Benchmark for spinel GeCu2O4 (I41/amd)

### Lattice constant a
| source | value | notes |
|---|---|---|
| DFT-PBEsol | 5.583 Å | calculated |
| DFT-r2SCAN | 5.571 Å | calculated |
| expt. | 5.594 Å | 50 K, neutron powder diffraction |
| expt. | 5.593 Å | hausmannite type, X-ray diffraction |

### Lattice constant c
| source | value | notes |
|---|---|---|
| DFT-r2SCAN | 9.773 Å | calculated |
| expt. | 9.396 Å | hausmannite type, X-ray diffraction |